Simulation summary

According to PBEsol, hexagonal hafnium osmium telluride (Hf6OsTe2) [P-62m] has a bulk modulus of 138 GPa. According to r2SCAN0, triclinic strontium lanthanum zirconium oxide (Sr16LaZr7O32) [P-1] (remark: the magnetic order is undecided) has a net moment of 0.02 μB/atom. According to r2SCAN+rVV10, the (110) surface of orthorhombic ordered Na0.5Li0.5SnN [Pmn2_1] has an ionization energy of 3.60 eV. At the r2SCAN+rVV10 level, monoclinic intermetallic PdAuBi3 [Pm] shows a bulk modulus of 68 GPa. According to r2SCAN+rVV10, PdPtIn2 [Fm-3m] has a calculated band gap of 0.00 eV. At the r2SCAN level, rhombohedral intermetallic CoIr14Ga15Al [R3m] shows an energy of formation of -0.46 eV/atom. According to r2SCAN+rVV10, tetragonal In4SbTe3 [I4/mmm] has a bulk modulus of 53 GPa. At the r2SCAN level, the (102) surface of orthorhombic ZrSiSb [Pnma] shows a surface energy of 1.23 J/m2. According to r2SCAN+rVV10, KPb2BiSe2S2 [C2/m] has a net moment of 0.00 μB/atom. At the r2SCAN level, ScPt5Te2 [I4/mmm] shows a volume of 19.6 Å³/atom. According to a hybrid's calculation of manganese's light (HSE06 ΔSCF on r2SCAN+U's structure, scaled to measurement), monoclinic HfScLaCaO6 [Pc] has an energy of Mn²⁺'s emission of 2.13 eV. At the r2SCAN level, TaNbSnC [P63/mmc] shows a net moment of 0.00 μB/atom. At the HSE06 level, orthorhombic CsBO2 [Pnma] shows a calculated band gap of 5.47 eV. At the HSE06+D3 level, orthorhombic ScSbTe3 [Pnma] shows a calculated least direct gap of 1.13 eV, a calculated band gap with spin-orbit coupling of 0.89 eV, a density of 6.08 g/cm³ and an energy above competing phases of 29 meV/atom. At the r2SCAN level, the (110) surface of LaNiIr [Imma] (no spin) shows a work function of 2.92 eV. At the r2SCAN+rVV10 level, tetragonal ordered In1.5Al0.5S3 [I4_1/amd] shows a density of 4.16 g/cm³ and a cohesive energy of 3.89 eV/atom. According to r2SCAN, Fe15Co12Cu2Ga3 [R-3m] has a largest atomic moment of 3.08 μB, a magnetisation of 2.05 T, a size of the spin polarisation at Fermi level of 51 % and a lead of parallel spins over the best other order of 39 meV per magnetic atom. According to r2SCAN+rVV10, Sc2SnO2 [I4/mmm] has a density of 4.73 g/cm³, an energy above competing phases of 87 meV/atom, a cohesive energy of 6.24 eV/atom and a states at Fermi level of 0.17 per eV per atom. At the r2SCAN+U level, rhombohedral calcium iron oxide (Ca4Fe14O25) [R32] (elements: metals) shows an energy of the cheapest swap of two unlike atoms of 0.86 eV. At the HSE06 level, triclinic V7Al8SiO28 [P1] (remark: the magnetic order is undecided) shows a largest atomic moment of 0.72 μB, a magnetisation of 0.16 T and a lead of parallel spins over the best other order of 0.0 meV per magnetic atom. According to r2SCAN, the (116) surface of tetragonal lanthanum molybdenum oxide (La2MoO6) [I4_1/acd] has an ionization energy of 6.33 eV. According to r2SCAN, the (2-1-12) surface of BaBi2O6 [P-31m] has a surface energy of 0.84 J/m2. At the r2SCAN+rVV10 level, TeO2 [P41212] shows a volume of 16.7 Å³/atom. In experiments on TeO2 (P212121), the volume is 15.23 Å³/atom (diffraction). According to r2SCAN, tetragonal intermetallic Ti4Hg2Zn3 [I4/mmm] has a bulk modulus of 105 GPa. According to r2SCAN, cubic palladium telluride (PdTe2) [Pa-3] has a shear modulus of 24 GPa and a Young's modulus of 65 GPa. At the r2SCAN level, rhombohedral ordered Rb0.75K0.25VF6 [R-3] shows an energy of formation of -3.11 eV/atom. At the r2SCAN level, the (010) surface of monoclinic NiCo2W2TaB3 [P2_1/c] (spin-unpolarized) shows a surface energy of 3.66 J/m2. At the r2SCAN level, rhombohedral barium silver silicide (Ba4Ag3Si20) [R3c] shows a bulk modulus of 76 GPa. At the r2SCAN level, MgFeRh2 [Fm-3m] shows a net moment of 1.10 μB/atom. At the r2SCAN+rVV10 level, Sc2O3 [C2/m] shows a calculated least direct gap of 4.49 eV. Experiment gives Sc2O3 (cubic, Ia-3) a band gap of 6.0 eV. According to PBEsol, CuBe4AlO6 [P63/mmc] has a net moment of 0.00 μB/atom. According to r2SCAN, the (311) surface of cubic intermetallic MgIr2Al [Fm-3m] has a surface energy of 2.58 J/m2.